DFT results

VFeF₆ (space group R3̄), -2% equibiaxial strain in (0001) | hybrid DFT (HSE06) | largest single-site spin moment (m_max): 4.275 μB | energy difference ΔE with respect to the unstrained lattice: 1.084 meV/atom | average in-plane stress (tensile positive): -0.653 GPa
CoGa₂Se₄ (space group I4̄2m), +0.75% equibiaxial strain in (001) | TASK | largest single-site spin moment (m_max): 2.493 μB
KGdTe₂ (space group R3̄m), under uniaxial strain of +1.6% in the [0001] direction | DFT (LDA) | largest single-site spin moment (m_max): 6.902 μB
alpha-AuO₂F₆, at a pressure of 3 GPa | r²SCAN+D3(BJ)-ATM | largest single-site spin moment (m_max): 0.334 μB
Cs₂MoF₅ (space group P4/mmm) | DFT (LDA) (remark: not the ground state) | largest single-site spin moment (m_max): 2.392 μB
ZnCrF₆ (space group R3̄), under uniaxial strain of +1.2% in the [0001] direction | PBEsol+U | largest single-site spin moment (m_max): 1.992 μB
BaIrPdO6 (space group P312), -0.8% biaxial strain in the (0001) plane | hybrid DFT (HSE06) | largest single-site spin moment (m_max): 1.324 μB | energy difference ΔE with respect to the unstrained lattice: 1.325 meV/atom | average in-plane stress (tensile positive): -1.784 GPa
double perovskite Ba₂HoSbO₆ | DFT (r2SCAN) (remark: not the ground state) | largest single-site spin moment (m_max): 3.911 μB
Ba2Cu2CoO2Se2 (space group I4/mmm) | hybrid DFT (HSE06) | largest single-site spin moment (m_max): 2.685 μB
wolframite-type NiMoO₄, -2% equibiaxial strain in (001) | hybrid DFT (HSE06) (remark: not the ground state) | largest single-site spin moment (m_max): 1.733 μB | energy difference ΔE with respect to the unstrained lattice: 7.662 meV/atom | average in-plane stress (tensile positive): -5.950 GPa; vs expt.: unstrained NiMoO4 (C2/m): ordered moment = 1.62 μB (for Ni, 1.5 K, neutron powder diffraction)
Fr₂Mn₂BrCl₅ (space group Amm2) | hybrid DFT (HSE06) (remark: not the ground state) | largest single-site spin moment (m_max): 4.611 μB
CaMnF6 (space group R-3), +1.5% biaxial strain in the (0001) plane | HISS | largest single-site spin moment (m_max): 2.651 μB
TlCoCl₃ (space group P6₃/mmc) | LDA+U | largest single-site spin moment (m_max): 2.544 μB
BaSr₂Mn₂O₈ (space group R3m) | r²SCAN+rVV10 | largest single-site spin moment (m_max): 1.538 μB
stannite Cu₂MnSnS₄, +1% equibiaxial strain in (110) | DFT (r2SCAN) | largest single-site spin moment (m_max): 4.319 μB | energy difference ΔE with respect to the unstrained lattice: 1.542 meV/atom | average in-plane stress (tensile positive): 1.224 GPa; vs expt.: unstrained Cu2MnSnS4 (I-42m): ordered moment = 4.28 μB (single crystal, for Mn, 2 K, single-crystal neutron diffraction)
CuSiO3 (space group Pmma), +0.5% biaxial strain in the (001) plane | r²SCAN+D3(BJ) (remark: not the ground state) | largest single-site spin moment (m_max): 0.723 μB | energy difference ΔE with respect to the unstrained lattice: 0.331 meV/atom | average in-plane stress (tensile positive): 0.936 GPa
ilmenite-type MnNiO₃, -2% equibiaxial strain in (0001) | DFT (PBEsol) | largest single-site spin moment (m_max): 2.204 μB | energy difference ΔE with respect to the unstrained lattice: 8.900 meV/atom | average in-plane stress (tensile positive): -8.019 GPa; vs expt.: unstrained MnNiO3 (R-3): ordered moment = 2.2 μB (for Mn, neutron diffraction)
MnS₂ (space group Pa3̄) | hybrid DFT (HSE06) | largest single-site spin moment (m_max): 1.062 μB; vs expt.: MnS2 (pyrite, Pa-3): ordered moment = 5 μB (for Mn)
SrTiF₅ (space group C2/c), at a pressure of 1.5 GPa | r²SCAN+D3(BJ) | largest single-site spin moment (m_max): 0.755 μB
CsAg₂CeCl₆ (space group R3) | hybrid DFT (HSE06) | largest single-site spin moment (m_max): 0.985 μB
PbMnF₆ (space group R3̄m) | LDA+U | largest single-site spin moment (m_max): 2.872 μB
MnFe₂Al (space group Fm3̄m) | MS-B86bl (remark: not the ground state) | largest single-site spin moment (m_max): 2.269 μB
BaIrSiO₆ (space group P312), under uniaxial strain of -2% in the [112̄0] direction | HSE03 | largest single-site spin moment (m_max): 1.345 μB | energy difference ΔE with respect to the unstrained lattice: 2.963 meV/atom | axial stress under uniaxial loading (tensile positive): -3.380 GPa
TiMnRhGe (space group F-43m), on the lattice of TiMnRhSn | SCAN (remark: doubtful) | largest single-site spin moment (m_max): 3.192 μB